crystal  space group  system  functional  remark  result  measured
HfZrC  No. 160  -  PET-OMAD-S (machine-learned potential)  -  elastic constant C44 12.98 GPa; Poisson's ratio (Hill average) 0.356; longitudinal speed of sound in a polycrystal 4.310 km/s; transverse speed of sound in a polycrystal 2.038 km/s; elastic Debye temperature 268.0 K  -
TaNbN2  P-6m2  -  DFT (PBE)  doubtful  density of states within about 0.2 eV of the Fermi level 0.074 states/eV per atom  -
ordered AlP$_{0.5}$As$_{0.5}$  No. 156  (0001)-plane biaxial strain: +3.6%  DFT (PBEsol)  -  elastic constant C33 136.6 GPa; elastic constant C44 35.00 GPa; energy relative to the unstrained cell 28.56 meV/atom; mean in-plane stress, positive in tension 5.596 GPa; Poisson's ratio (Hill average) 0.235; longitudinal speed of sound in a polycrystal 6.291 km/s  -
MoPt  Pmma  -  PET-OMAD-S (machine-learned potential)  -  bulk modulus 288 GPa  -
ordered Ta$_{0.5}$Nb$_{0.5}$C  No. 187  -  MACE-MPA-0 (machine-learned potential)  without LO-TO splitting  highest zone-center phonon frequency 554 cm-1  -
ordered ZnS$_{0.5}$Te$_{0.5}$  No. 160  (0001)-plane biaxial strain: +2.25%  MACE-MPA-0+D3(BJ) (machine-learned potential)  -  volume 24.4 Å³/atom  -
pyrite-type ruthenium disulfide  No. 205  -  DFT (PBEsol)  without LO-TO splitting  highest zone-center phonon frequency 438 cm-1  -
Li3Cu  Pm-3m  -  r2SCAN meta-GGA  -  formation energy 0.08 eV/atom  -
rock-salt TiC  Fm-3m  -1.5% uniaxial strain along [111]  PET-MAD-S 1.6 (machine-learned potential)  -  volume 10.2 Å³/atom  unstrained TiC (Fm-3m): volume 10.13 Å³/atom (diffraction)
alpha-zinc thioaluminate  -  -  DFT-LDA  -  volume 17.3 Å³/atom  volume 17.88 Å³/atom (diffraction)
white tin (tin)  -  -  DFT (PBEsol)  -  bulk modulus 57 GPa  bulk modulus 54.2 GPa (isothermal)
WVN$_{2}$  No. 187  -  DFT (PBE)  -  volume 9.6 Å³/atom  -
ScBO$_{3}$ (scandium borate)  No. 167  fixed LuBO$_{3}$ cell  DFT (PBEsol)  -  mean electron effective mass 1.74 m_e  -
BaMg2Sb2  P-3m1  -  GW (G₀W₀@PBE)  -  calculated smallest direct gap 2.205 eV  -
Sr$_{2}$N (strontium subnitride)  No. 166  -  r²SCAN+SOC  -  calculated band gap 0.00 eV  -
GaBPSb  No. 156  -  GW (G₀W₀@PBEsol)  -  calculated band gap 1.23 eV  -
LuTiRu$_{2}$  No. 225  -  PET-OMAD-S (machine-learned potential)  -  shear modulus (Hill average) 60.31 GPa; Young's modulus (Hill average) 161.6 GPa; highest zone-centre vibration of the computed cell 197.5 cm⁻¹; energy of mixing from LuRu and TiRu in the Pm-3m structure 77.50 meV/atom; Poisson's ratio (Hill average) 0.339; longitudinal speed of sound in a polycrystal 4.717 km/s  -
SrCd$_{2}$As$_{2}$  No. 164  fixed BaCd$_{2}$As$_{2}$ cell  HSE06 hybrid DFT  -  calculated smallest direct gap 0.774 eV  -
spinel magnesium orthogermanate  -  (001)-plane biaxial strain: +2.25%  rigid-ion Morse (force field)  -  energy relative to the unstrained cell 7.838 meV/atom; mean in-plane stress, positive in tension 5.176 GPa  -
NaLiCo2O4  R-3m  1 + 1 superlattice  PET-MAD-S 1.6 (machine-learned potential)  -  volume 8.6 Å³/atom  -
cubic perovskite CsCdF3  Pm-3m  +2% biaxial strain in the (001) plane, other dimensions held  r2SCAN meta-GGA  doubtful  hole mass (harmonic mean over directions) 1.038 m_e  -
2H-silicon carbide  -  under 6 GPa  HSE03  -  calculated band gap 2.93 eV  SiC (2H, P63mc) at ambient pressure: band gap 3.3 eV
TaWVRu  No. 216  -  MACE-MPA-0 (machine-learned potential)  -  lowest optical phonon at the zone centre (negative if imaginary) 133.3 cm⁻¹  -
GaAlN2  I-42d  -  DFT-LDA  -  volume 10.7 Å³/atom  -
wurtzite boron phosphide  -  +2% uniaxial strain parallel to [0001]  DFT (PBEsol)  -  mean transverse strain -0.109 %  -
rutile magnesium fluoride  No. 136  -  HSE06@PBE  -  calculated smallest direct gap 9.288 eV  band gap 12.2 eV
SrGaGeH  No. 156  -  PET-OMAD-S (machine-learned potential)  without LO-TO splitting  highest zone-center phonon frequency 1120 cm-1  -
chalcopyrite zinc silicon arsenide  -  -  DFT (PBEsol)  -  bulk modulus 75 GPa  -
In$_{2}$GaN$_{3}$  No. 164  -  HSE06 hybrid DFT  -  calculated band gap 1.24 eV  -
ordered Si$_{0.5}$Ge$_{0.5}$  No. 51  (001)-plane biaxial strain: -1.5%  DFT (PBEsol)  -  bulk modulus 88 GPa  -
hexagonal nickel(II) telluride  -  -  DFT (PBEsol)  -  resistivity from phonons at 300 K (in the basal plane) 18.05 μΩ cm; resistivity from phonons at 300 K (along c) 13.43 μΩ cm; electron-phonon coupling constant λ 0.484; electrons' mean free path at 300 K 6.068 nm  -
Ti$_{2}$Mo$_{3}$  No. 166  -  BLYP  -  volume 16.5 Å³/atom  -